Computed values

When GaIn2P3 in I-4m2, no. 119 is calculated with r²SCAN, the formation energy is -0.40 eV/atom. We ran r²SCAN on N2SiZn in I-42d, no. 122 and found that its formation energy is -0.96 eV/atom. When AsGa4Sb3 in R3m, no. 160 is calculated with r2SCAN+rVV10, the formation energy is -0.24 eV/atom. We ran r²SCAN on CaLiMgN3Si in C2/m, no. 12 and found that its formation energy is -1.20 eV/atom. When B2 CoZr is calculated with r²SCAN, the formation energy is -0.32 eV/atom. In experiments on CoZr (Pm-3m), the formation enthalpy is -71.6 kJ/mol (298 K, direct synthesis calorimetry). We ran r2SCAN+U on Sr3Ga2P4 in C2/c and found that its formation energy is -1.05 eV/atom. We ran r2SCAN+rVV10 on Al6O13Sr4 in I-43m, no. 217 and found that its formation energy is -3.29 eV/atom. When L12 Rh3V is calculated with r²SCAN, the formation energy is -0.41 eV/atom. We ran HSE on Dy3GaO6 in Cmc2_1, no. 36 and found that its formation energy is -3.30 eV/atom. We ran r2SCAN+rVV10 on BaCuLaTe3 in Pnma, no. 62 and found that its formation energy is -1.53 eV/atom. We ran r²SCAN on AlGeMn6 in P4/mmm, no. 123 and found that its formation energy is -0.17 eV/atom. We ran r2SCAN+rVV10 on CaGeTe2 in R-3m, no. 166 and found that its formation energy is -0.90 eV/atom. We ran r²SCAN on AuBiO2 in C2/c, no. 15 and found that its formation energy is -0.72 eV/atom. When CuInSTe in I2_12_12_1, no. 24 is calculated with r2SCANh, the formation energy is -0.51 eV/atom. We ran r²SCAN on Ba2P2Se6 in P21/c and found that its formation energy is -1.21 eV/atom. We ran r²SCAN on Li2S2 in P4_2/mnm, no. 136 and found that its formation energy is -1.08 eV/atom. When AlGeRe in I4mm, no. 107 is calculated with r²SCAN, the formation energy is -0.25 eV/atom. When Ge3PrRh in I4mm, no. 107 is calculated with r²SCAN, the formation energy is -0.74 eV/atom. We ran vdW-DF-cx on Ca2O3Sc in Immm, no. 71 and found that its formation energy is -3.09 eV/atom. We ran r²SCAN on LiMgGe in F-43m and found that its formation energy is -0.21 eV/atom. When Sb3Te2S2 in C2/m is calculated with r2SCAN+rVV10, the formation energy is -0.10 eV/atom. We ran HSE on Ag2AlInS2Se2 in C2, no. 5 and found that its formation energy is -0.69 eV/atom. When Ca3Pr3Si4 in Amm2, no. 38 is calculated with r²SCAN, the formation energy is -0.67 eV/atom. We ran r²SCAN on HfO6Si2 in C2/c, no. 15 and found that its formation energy is -3.23 eV/atom. We ran HSE on Mg2Sn2As3P in C2 and found that its formation energy is -0.38 eV/atom. When AlAs3Sr3 in Cmce, no. 64 is calculated with r²SCAN, the formation energy is -1.28 eV/atom. We ran r²SCAN on Fe2MoAl in Fm-3m and found that its formation energy is -0.11 eV/atom. We ran optB86b-vdW on InTa3 in P4/mmm, no. 123 and found that its formation energy is 0.04 eV/atom. When MgNi4O8 in Imm2 is calculated with r2SCAN+U, the formation energy is -1.16 eV/atom. We ran HSE on GeIn2Se in I-42d, no. 122 and found that its formation energy is -0.30 eV/atom. We ran r²SCAN on O8SnTi3 in P2, no. 3 and found that its formation energy is -2.94 eV/atom. We ran r2SCAN+rVV10 on bcc Sb and found that its formation energy is 0.32 eV/atom. Experiment gives Sb (amorphous, IV, explosive) a formation enthalpy of 2.54 kcal/mol (298 K, relative to crystalline Sb III).